ordered Mg0.125Hg0.875Te in I-42m, same cell size and shape as MgCd7Te8
functional: r2SCAN0
calculated minimum direct band gap: 0.922 eV

hexagonal close-packed lutetium, +1.5% uniaxial strain parallel to [11-20]
functional: PBEsol
cell volume per atom: 27.8 Å^3/atom
observed: unstrained Lu (P63/mmc): volume = 29.69 Å³/atom (diffraction)

MgMnRu4Ga2 intermetallic in P4/mmm, P = 7.5 GPa
functional: LDA
magnetic moment per atom: 0.26 μB/atom

TiNb2MoO6 (titanium niobium molybdenum oxide) in R3
functional: MACE-MPA-0 (machine-learned potential)
remark: doubtful: it relaxed to a cell whose proportions differ from the given one's by over 8%; without LO-TO splitting
highest phonon wavenumber at q = 0 (without LO–TO splitting): 619 cm-1

CoSn intermetallic in Pm-3m
functional: r²SCAN
calculated band gap: 0.00 eV
observed: CoSn (P6/mmm): band gap = 0 eV (metallic, no gap)

low-temperature monoclinic barium bismuthate in P2_1/c, (001) in-plane biaxial strain of +3%
functional: PET-OMAD-S (machine-learned potential)
cell volume per atom: 17.1 Å^3/atom
observed: unstrained BaBiO3 (P21/c): volume = 16.36 Å³/atom (diffraction)

WTlCl6 in F-43m
functional: PBEsol
cell volume per atom: 28.1 Å^3/atom

Na2Ta2Se3S in P3m1, (0001) in-plane biaxial strain of -1%
functional: HSE06
remark: doubtful
harmonic average of the effective mass of holes over crystal directions: 0.616 m_0

PbCdSn2TeSe3 in Pmm2
functional: MACE-MPA-0 (machine-learned potential)
ΔE relative to the Pmmm configuration: -4.030 meV atom⁻¹

Ba2TaPbO6 (barium tantalum lead oxide) in P4/mmm
functional: HSE06
calculated band gap: 0.00 eV

MnNi5Cu6 intermetallic in Immm, P = 6 GPa
functional: SOGGA11
magnetic moment per atom: 0.38 μB/atom

Pt2Al3 in P-3m1
functional: r²SCAN
mean density of states in a window of roughly ±0.2 eV centred on E_F: 0.165 states/eV per atom

CsNaBi2Ti4O12 in Amm2
functional: SevenNet-0 (machine-learned potential)
remark: without LO-TO splitting
highest phonon wavenumber at q = 0 (without LO–TO splitting): 835 cm-1

BaCaMn8As4 (barium calcium manganese arsenide) in P2/m
functional: r²SCAN
remark: doubtful: the cells may be in different spin or electronic states, so their differences needn't come from the stated change
cell volume per atom: 20.2 Å^3/atom

BaBi2O4 in R-3m
functional: rev-vdW-DF2
harmonic average of the effective mass of holes over crystal directions: 1.162 m_0
shear modulus (VRH average): 9.91 GPa
E_Hill: 28.11 GPa
single-crystal elastic constant C11: 106.3 GPa
single-crystal elastic constant C12: 89.98 GPa

GaAl2N2As in P3m1, (10-10) in-plane biaxial strain of +1.5%
functional: N12
cell volume per atom: 13.6 Å^3/atom

orthorhombic MnAl6, -0.75% uniaxial strain parallel to [001]
functional: HSE06
mean density of states in a window of roughly ±0.4 eV centred on E_F: 0.215 states/eV per atom
E(ε) − E(0): 0.389 meV atom⁻¹
uniaxial stress (tension positive): -1.209 GPa

ordered In0.5Al0.5P in P3m1
functional: HSE06
calculated band gap: 2.21 eV
observed: In0.5Al0.5P (zincblende random alloy, F-43m): smallest direct gap = 2.6 eV (film, low-temperature optical absorption)

C3H12AlN in R3m
functional: LDA
remark: doubtful
electron effective mass: 1.87 m_0

Ca2TcO4 (calcium technetium oxide) in I4/mmm
functional: r²SCAN
density ρ: 4.555 g/cc
average nearest-neighbor distance ⟨d_NN⟩: 2.040 Å
lattice parameter a: 3.788 Å
lattice constant c: 12.30 Å
mean bond length between the Ca site and its 9 nearest neighbours: 2.619 Å

ThCuPO in P4/nmm, (110) in-plane biaxial strain of +2%
functional: r²SCAN
mean density of states in a window of roughly ±0.2 eV centred on E_F: 0.034 states/eV per atom
E(ε) − E(0): 8.817 meV atom⁻¹
average in-plane normal stress (+ tensile, − compressive): 4.566 GPa

ZnAl4As4Se in R3m
functional: vdW-DF
remark: doubtful: it includes the strain energy of another functional's geometry
ΔH_f: -0.62 eV atom⁻¹

LiIrSe2 (lithium iridium selenide) in P-3m1, P = 4 GPa
functional: HSE06
calculated band gap: 1.49 eV

Co2Pd3Ni3 intermetallic in Pm
functional: r²SCAN
mean density of states in a window of roughly ±0.2 eV centred on E_F: 0.863 states/eV per atom
spin polarisation near the Fermi level: -74.22 %
largest local magnetic moment (spin contribution): 2.151 μ_B

ScCu2O4 (scandium copper oxide) in I4_1/a, same cell size and shape as GdCu2O4
functional: HISS
calculated band gap: 0.00 eV

platinum ditelluride (PtTe2) in P-3m1, (0001) in-plane biaxial strain of -2%
functional: HSE06
mean density of states in a window of roughly ±0.2 eV centred on E_F: 0.281 states/eV per atom
average band velocity magnitude at E_F: 5.169 10⁵ m/s
E(ε) − E(0): 9.755 meV atom⁻¹
average in-plane normal stress (+ tensile, − compressive): -2.582 GPa

Ag3ReF7 in Cm
functional: HSE06
remark: doubtful: it includes the strain energy of another functional's geometry
ΔH_f: -1.61 eV atom⁻¹

WAl5 in R32, +2% biaxial strain in the (10-10) plane
functional: r2SCAN+SOC
mean density of states in a window of roughly ±0.2 eV centred on E_F: 0.264 states/eV per atom
E(ε) − E(0): 11.39 meV atom⁻¹
average in-plane normal stress (+ tensile, − compressive): 5.896 GPa

Ge4H11NO2Te in Pmn21
functional: r2SCAN+D3(BJ)
cell volume per atom: 15.0 Å^3/atom

CoGaGe (cobalt gallium germanide) in P4/nmm
functional: PBEsol
lattice parameter a: 3.920 Å
lattice constant c: 5.455 Å
density ρ: 7.975 g/cc
average nearest-neighbor distance ⟨d_NN⟩: 2.449 Å

Sc5IrIn4 intermetallic in P4/mmm, (001) in-plane biaxial strain of +1%
functional: PBEsol
mean density of states in a window of roughly ±0.2 eV centred on E_F: 0.786 states/eV per atom
E(ε) − E(0): 0.877 meV atom⁻¹
average in-plane normal stress (+ tensile, − compressive): 0.849 GPa

Rh8Au intermetallic in I4/mmm
functional: PBEsol
ΔH_f: 0.08 eV atom⁻¹